Simulation summary

1. AlAs, (110) in-plane biaxial strain of -0.75%: r²SCAN+D3(BJ) computed smallest direct gap 2.792 eV; vs experimental value: unstrained AlAs (F-43m): smallest direct gap = 3.13 eV
2. half-Heusler SnPtTi: DFT (LDA) computed smallest direct gap 1.513 eV
3. MgSiO<sub>3</sub> (space group No. 167): DFT (PBEsol) computed smallest direct gap 3.739 eV; vs experimental value: MgSiO3 (enstatite, Pbca): band gap = 8.8 eV (300 K, normal-incidence specular reflectance)
4. delafossite InAgO<sub>2</sub>, +3.6% biaxial strain parallel to (0001), zero out-of-plane strain: GLLB-SC computed smallest direct gap 1.907 eV; vs experimental value: unstrained InAgO2 (3-layer polytype, R-3m): smallest direct gap = 3.0 eV (powder, diffuse reflectance)
5. rock-salt SrS (space group No. 225), uniaxially strained by -1% along [001]: PW91 computed smallest direct gap 2.861 eV; vs experimental value: unstrained SrS (NaCl structure, Fm-3m): smallest direct gap = 4.83 eV (2 K, at X)
6. AlSb, at a pressure of 2 GPa: GW (G0W0@PBE) computed smallest direct gap 2.584 eV; vs experimental value: AlSb (F-43m) at ambient pressure: smallest direct gap = 2.3 eV
7. GaAlPSb (space group Pmm2), -3.6% uniaxial strain along [010], other dimensions held: hybrid DFT (HSE06) computed smallest direct gap 0.772 eV
8. B3 BeSe, (001) in-plane biaxial strain of -0.75%: AM05 computed smallest direct gap 4.421 eV; vs experimental value: unstrained BeSe (zincblende, F-43m): smallest direct gap = 5.5 eV (direct gap at zone centre)
9. TaKO<sub>3</sub> (space group No. 221), at a pressure of 4 GPa: HSE06@PBE computed smallest direct gap 4.602 eV; vs experimental value: TaKO3 (Pm-3m) at ambient pressure: smallest direct gap = 4.15 eV (295 K, spectroscopic ellipsometry)
10. vacancy-ordered double perovskite PtRb<sub>2</sub>Cl<sub>6</sub> (space group No. 225): hybrid DFT (HSE06) computed smallest direct gap 3.258 eV
11. Zn2STe (space group P3m1): HSE06@PBE computed smallest direct gap 1.073 eV
12. half-Heusler LuPdSb (space group F-43m): hybrid DFT (HSE06) computed smallest direct gap 1.373 eV